First-principles data

CHGNet 0.3.0 (machine-learned potential) predicts that monoclinic Ca₃WO₆ (P2₁/c) (uniaxial strain ∥ [100]: +2.4%) has a mean atomic volume of 13.5 Å^3/atom. In experiments on unstrained Ca3WO6 (P21/c), the volume is 12.91 Å³/atom (diffraction).
SevenNet-l3i5+D3(BJ) (machine-learned potential) predicts that C4Cl3CoO4Ge (R3) (at 1 GPa) has a mean atomic volume of 17.4 Å^3/atom.
rVV10 predicts that Sn2HfS4Se2 (C2/m) has a mean atomic volume of 24.8 Å^3/atom.
DFT-PBEsol gives monoclinic Pb₂CdSn₃S₆ (C2/m) (uniaxial strain ∥ [100]: -2%) a mean atomic volume of 23.7 Å^3/atom.
DFT-PBEsol gives tetragonal NbAlMo₆ (P4/mmm) a mean atomic volume of 15.5 Å^3/atom.
SevenNet-0 (machine-learned potential) gives trigonal Ga₃AlNAs₃ (P3m1) a mean atomic volume of 20.8 Å^3/atom.
DFT-r2SCAN predicts that cubic Ge₃Bi₄ (P4̄3m) (under 2 GPa pressure) has a mean atomic volume of 31.3 Å^3/atom.
HSE06+D3 gives monoclinic InSb₃S₂Te₄ (Pm) (-2% isotropic strain within the (001) plane) a mean atomic volume of 29.6 Å^3/atom.
DFT-r2SCAN gives monoclinic HfSn₂PtS₈ (C2/m) a mean atomic volume of 22.7 Å^3/atom.
HSE12+SOC gives trigonal Li₂ThBi₂ (P3̄m1) (under 2 GPa pressure) a mean atomic volume of 26.8 Å^3/atom.
r2SCAN+SOC predicts that cubic BaCaTaNbO₆ (F4̄3m) (uniaxial strain ∥ [001]: +2%) has a mean atomic volume of 13.4 Å^3/atom.
DFT-HSE06 gives rhombohedral Zr₂RuCo (R3̄m) (remark: not the ground state) a mean atomic volume of 17.1 Å^3/atom.
DFT-PBEsol predicts that trigonal MgHg₅S₂Te₄ (P3m1) (+1.2% isotropic strain within the (0001) plane) has a mean atomic volume of 31.6 Å^3/atom.
DFT-r2SCAN gives La3Pd2Ge4 (C2/m) (-0.5% uniaxial strain along [010]) a mean atomic volume of 23.3 Å^3/atom.
MACE-MPA-0 (machine-learned potential) gives γ-MnO₂ (C2/m) (remark: not the ground state) a mean atomic volume of 10.4 Å^3/atom. Experiment gives MnO2 (C2/m) a volume of 9.73 Å³/atom (diffraction).
AM05 gives ScNi2 (Fd-3m) a mean atomic volume of 13.2 Å^3/atom. When it is measured, the volume is 13.84 Å³/atom (diffraction).
DFT-HSE06 predicts that monoclinic BaSrAg₂Au₂Sn₂Se₈ (P2) (+2% isotropic strain within the (001) plane) has a mean atomic volume of 29.2 Å^3/atom.
PET-OMat-S (machine-learned potential) predicts that RhAg2Cu2Al5 (Cm) has a mean atomic volume of 15.7 Å^3/atom.
DFT-PBEsol predicts that orthorhombic Ir₃Fe₃Pd (Cmcm) has a mean atomic volume of 13.0 Å^3/atom.
vdW-DF2 predicts that Hf2NiSi3 (Fmmm) has a mean atomic volume of 16.4 Å^3/atom.
DFT-HSE06 predicts that rhombohedral VW (R3̄m) has a mean atomic volume of 14.9 Å^3/atom.
PET-MAD-S 1.6+D3(BJ) (machine-learned potential) predicts that triclinic C₄H₅IN₂O (P1̄) (under 2 GPa pressure) has a mean atomic volume of 10.3 Å^3/atom. Experimentally, C4H5IN2O (P-1) at ambient pressure has a volume of 12.42 Å³/atom (296 K, diffraction).
CHGNet 0.3.0 (machine-learned potential) predicts that rhombohedral ScCr₂AlO₆ (R3) (uniaxial strain ∥ [0001]: +0.8%) has a mean atomic volume of 10.3 Å^3/atom.
PET-MAD-S 1.6+D3(BJ) (machine-learned potential) predicts that monoclinic AlGaNb₂O₈ (Cm) (uniaxial strain ∥ [001]: -0.5%) has a mean atomic volume of 12.0 Å^3/atom.